{"formula": "PtSnS4", "case": "free-standing 2D crystal, uniaxial Δa/a_0 = +2%, with a the shortest lattice vector", "xc": "DFT-LDA", "electron effective mass [mₑ]": 0.50}
{"formula": "Re4S5Se3", "sg": "No. 6", "case": "(001)-plane biaxial strain: -1.5%", "xc": "PBE+D3(BJ)", "largest Re–ligand distance in the first coordination shell [Å]": 3.006, "perpendicular strain ε_⊥ along the (001) normal [%]": 1.125}
{"formula": "Zr3VN", "sg": "Cmcm", "xc": "GGA-PBE", "V/N [Å^3/atom]": 17.3}
{"formula": "In5P2As3", "sg": "R3m", "case": "+0.75% biaxial strain in the (11-20) plane", "xc": "GFN1-xTB (tight binding)", "E(ε) − E(0) [meV per atom]": 0.813, "average in-plane normal stress (+ tensile, − compressive) [GPa]": 0.642}
{"formula": "γ-Ge3N4", "case": "(111)-plane biaxial strain: -1%", "xc": "DFT-LDA", "V/N [Å^3/atom]": 9.6}
{"formula": "w-BN", "sg": "P63mc", "case": "+1.6% biaxial strain in the (10-10) plane, other dimensions held", "xc": "GGA-PBEsol", "E(ε) − E(0) [meV per atom]": 9.278, "average in-plane normal stress (+ tensile, − compressive) [GPa]": 15.80}
{"formula": "wurtzite InAs", "sg": "No. 186", "case": "(11-20)-plane biaxial strain: -1%", "xc": "DFT-LDA", "minimum optical phonon frequency ω_min at the Γ point (imaginary modes negative) [cm⁻¹]": 37.02}
{"formula": "Ti2CaSrO6", "sg": "No. 123", "xc": "GGA-PBE", "remark": "doubtful", "directional harmonic mean hole mass ⟨1/m_h*⟩⁻¹ [mₑ]": 1.183}
{"formula": "W2PtNi", "sg": "Pmmm", "case": "+1% biaxial strain in the (001) plane", "xc": "GGA-PBE", "remark": "without LO-TO splitting", "top zone-centre optical mode [cm⁻¹]": 219}
{"formula": "NiMn2Rb2O4", "sg": "No. 15", "xc": "r2SCAN meta-GGA", "magnetization M [Bohr magnetons per atom]": 0.00}
{"formula": "FeTaSe4", "sg": "P-6m2", "case": "spins alternating (0001) planes", "xc": "rVV10", "magnetization M [Bohr magnetons per atom]": 0.00}
{"formula": "GeSiO4", "sg": "No. 20", "xc": "SevenNet-0 (machine-learned potential)", "V/N [Å^3/atom]": 16.1}
{"formula": "MoBiN3", "sg": "No. 99", "xc": "GGA-PBE", "heat of formation [eV atom⁻¹]": 0.18}
{"formula": "Cu3Au-type Ni3Mn", "xc": "GGA-PBEsol", "V/N [Å^3/atom]": 10.8, "experiment": "volume 11.60 Å³/atom (diffraction)"}
{"formula": "LiBO2", "sg": "P21/c", "case": "-1.5% biaxial strain in the (001) plane", "xc": "GGA-PBEsol", "E(ε) − E(0) [meV per atom]": 1.923, "average in-plane normal stress (+ tensile, − compressive) [GPa]": -2.191}
{"formula": "TiHfN2", "sg": "No. 129", "xc": "r2SCAN meta-GGA", "heat of formation [eV atom⁻¹]": -1.90}